Computed values

| Crystal | Space group | System | Functional | Remark | Result | experiment |
|---|---|---|---|---|---|---|
| zirconium germanate | Cmmm, no. 65 | +3% uniaxial deformation along [100] | PET-OMAD-S (machine-learned potential) | - | energy relative to the unstrained cell 9.958 meV/atom; uniaxial stress, positive in tension 9.432 GPa | - |
| ordered Si0.125Ge0.875 | Pmm2, no. 25 | biaxially strained by -0.5% in the (001) plane | GGA-PBE | - | lattice constant a 4.019 Å; lattice constant b 13.24 Å; lattice constant c 7.001 Å; density 4.783 g/cm³; mean distance to the nearest neighbour 2.457 Å; shortest distance from Si to its first shell of neighbours 2.392 Å | - |
| zinc-blende ZnSe | F-43m, no. 216 | - | GGA-PBE | doubtful | mean electronic relative permittivity 7.423; long-wavelength refractive index (mean over directions) 2.725 | electronic permittivity 6.2 (zincblende, 300 K), refractive index 2.4 (infrared) |
| lonsdaleite silicon | - | biaxially strained by -0.5% in the (10-10) plane | SCC-DFTB (tight binding) | without LO-TO splitting | top optical phonon 510 cm⁻¹ | unstrained Si (4-layer polytype, P63/mmc): highest zone-centre phonon 516 cm⁻¹ (powder, Raman at room temperature) |